DFT results

Calculations on cubic CsIF6 (cesium hexafluoroiodate(V)) (Fm-3m) with r²SCAN yield a volume of 31.3 Å³/atom.
With PBE, we obtain for orthorhombic La2(CO3)3 (Amm2) a density of 3.44 g/cm³, an energy above competing phases of -81 meV/atom and a cohesive energy of 6.57 eV/atom.
Calculations on NiRhF7 (Imma) with r²SCAN+U yield a volume of 13.8 Å³/atom.
With PBE, we obtain for orthorhombic CsB2F7 (P21212) a computed least direct gap of 7.79 eV.
With r²SCAN, we obtain for monoclinic Pt5Se8 (C2/m) a magnetic moment of 0.00 μB/atom.
With r²SCAN, we obtain for tetragonal URePN (P4/nmm) a formation energy of -1.04 eV/atom.
Calculations on orthorhombic HgCdAsBr (Pmma) with HSE06 yield a computed band gap of 1.97 eV.
With r²SCAN, we obtain for tetragonal LiPd2Cu (P4/mmm) a formation energy of -0.30 eV/atom.
With PBEsol+DMFT at 600 K, we obtain for monoclinic Na3MgMnO5 (Cm) (double counting: following, kelvin: 600) a magnetic ions' share of the states at the poorer edge of that gap of 0.0 %.
With HSE06, we obtain for monoclinic Sn2P2SeS5 (Pc) a computed least direct gap of 2.76 eV.
With PBE0, we obtain for rhombohedral SrSiF6 (strontium fluorosilicate) (R-3m) a formation energy of -3.68 eV/atom.
With r²SCAN, we obtain for rhombohedral Fe3AsH (R-3m) a magnetic moment of 0.06 μB/atom.
With r²SCAN+rVV10, we obtain for CsK4Cl5 (P4/nmm) a magnetic moment of 0.00 μB/atom.
Calculations on tetragonal TiPO4 (titanium(III) phosphate) (I41/amd) with r²SCAN yield a bulk modulus of 169 GPa. When TiPO4 (Cmcm) is measured, the bulk modulus is 72 GPa (single crystal, room-temperature X-ray diffraction under pressure).
With r²SCANh, we obtain for triclinic CuBe3AlSe5 (P1) a magnetic moment of 0.00 μB/atom.
Calculations on rhombohedral RbBe2F5 (R3) with r²SCAN+rVV10 yield a computed band gap of 7.63 eV.